{"formula": "IrFeKO6", "sg": "C2, #5", "xc": "r2SCAN+U", "largest spin moment within a sphere [μB]": 3.19}
{"formula": "AlVNb", "sg": "Imma, #74", "xc": "r2SCAN meta-GGA", "largest spin moment within a sphere [μB]": 0.77}
{"formula": "MnCu6Sn", "sg": "Amm2", "xc": "r2SCAN meta-GGA", "largest spin moment within a sphere [μB]": 4.03}
{"formula": "NpO5C", "sg": "Imm2, #44", "xc": "r2SCAN+rVV10", "largest spin moment within a sphere [μB]": 0.77}
{"formula": "gadolinium disilicate (Gd2Si2O7)", "sg": "P21/c, #14", "xc": "r2SCAN meta-GGA", "largest spin moment within a sphere [μB]": 6.86, "best other order less best altermagnet [meV per magnetic atom]": -0.8}
{"formula": "Hf4Co3Cu", "sg": "Pmm2", "xc": "r2SCAN meta-GGA", "largest spin moment within a sphere [μB]": 0.89}
{"formula": "MnNiTe3", "sg": "R-3, #148", "xc": "r2SCAN meta-GGA", "largest spin moment within a sphere [μB]": 3.91}
{"formula": "cobalt(III) phosphate (CoPO4)", "sg": "Pna21, #33", "xc": "r2SCAN+U", "largest spin moment within a sphere [μB]": 2.89, "mean spin splitting in the top 1 eV of filled states [eV]": 0.017, "mean spin splitting in the bottom 1 eV of empty states [eV]": 0.005, "best other order less best altermagnet [meV per magnetic atom]": 3.1, "experiment": "CoPO4 (Pnma): ordered moment = 3.1 μB (for Co, neutron powder diffraction)"}
{"formula": "K2PbNpO6", "sg": "Fm-3m", "xc": "r2SCAN meta-GGA", "largest spin moment within a sphere [μB]": 1.01}
{"formula": "ZnPt2CoSc4", "sg": "R-3m, #166", "xc": "r2SCAN meta-GGA", "largest spin moment within a sphere [μB]": 1.60}
{"formula": "Ba2Cu(BO3)2", "sg": "C2/m", "xc": "r2SCAN+U", "largest spin moment within a sphere [μB]": 0.67}
{"formula": "hollandite KIr4O8", "sg": "C2/m", "xc": "r2SCAN meta-GGA", "largest spin moment within a sphere [μB]": 0.31}
{"formula": "MnAgCl5", "sg": "Cc, #9", "xc": "r2SCAN+U+rVV10", "largest spin moment within a sphere [μB]": 3.72, "mean spin splitting in the top 1 eV of filled states [eV]": 0.021, "mean spin splitting in the bottom 1 eV of empty states [eV]": 0.029, "best other order less best altermagnet [meV per magnetic atom]": 2.4}
{"formula": "VIn3Mg2S8", "sg": "R-3m, #166", "xc": "r2SCAN meta-GGA", "largest spin moment within a sphere [μB]": 1.76}
{"formula": "RuInO4", "sg": "P2/c, #13", "xc": "r2SCAN meta-GGA", "largest spin moment within a sphere [μB]": 1.40}
{"formula": "VCa2H6", "sg": "Fm-3m, #225", "xc": "r2SCAN meta-GGA", "largest spin moment within a sphere [μB]": 1.56}